Simulation summary

Q: What does r2SCAN meta-GGA give for Ba3Pd7B2 (R-3m)?
A: The V/N is 19 Å3/atom.

Task: estimate the r2SCAN+rVV10 result for monoclinic BaC2S2O6F6 (C2/c, #15).
Answer: V/N 14 Å3/atom
When BaC2S2O6F6 (C2/c) is measured, the volume is 14.97 Å³/atom (diffraction).

Task: estimate the r2SCAN+rVV10 result for LiCdScS3 (R-3m).
Answer: V/N 21 Å3/atom

Q: What does r2SCAN meta-GGA give for PrUP2 (P4/mmm)?
A: The V/N is 25 Å3/atom.

Q: What does r2SCAN meta-GGA give for tetragonal Ba2LaW2N6 (I4/mmm, #139)?
A: The V/N is 16 Å3/atom.

Q: What does r2SCAN+U give for triclinic CaFe15InSi15O48 (P1, #1)?
A: The V/N is 11 Å3/atom.

Q: What does r2SCAN meta-GGA give for orthorhombic ordered In0.5Al0.5Cl2 (P212121, #19)?
A: The V/N is 31 Å3/atom.
When In0.5Al0.5Cl2 (Pnma) is measured, the volume is 29.78 Å³/atom (298 K, diffraction).

Q: What does r2SCAN meta-GGA give for orthorhombic VGaGe (Fdd2, #43)?
A: The V/N is 15 Å3/atom.

Q: What does HSE06 hybrid DFT give for tetragonal Be3As2 (I-42d, #122)?
A: The V/N is 15 Å3/atom.

Q: What does r2SCAN+D4 give for trigonal SiS2 (P-3c1, #165)?
A: The V/N is 19 Å3/atom.
In experiments on SiS2 (I-42d), the volume is 21.34 Å³/atom (diffraction).

Q: What does r2SCAN meta-GGA give for trigonal Ta9Hg3N4 (P-31m, #162)?
A: The V/N is 15 Å3/atom.

Q: What does r2SCAN+rVV10 give for orthorhombic Zn5S3F4 (C2221, #20)?
A: The V/N is 15 Å3/atom.

Task: estimate the r2SCAN meta-GGA result for orthorhombic TiBBi (Cmcm, #63).
Answer: V/N 18 Å3/atom

Q: What does r2SCAN meta-GGA give for triclinic Zr5Sn4O15 (P-1, #2)?
A: The V/N is 13 Å3/atom.

Task: estimate the r2SCAN+rVV10 result for GaAlTe2 (Cm) (no spin).
Answer: V/N 31 Å3/atom

Task: estimate the r2SCAN+rVV10 result for La3InTe2 (Cmcm).
Answer: V/N 34 Å3/atom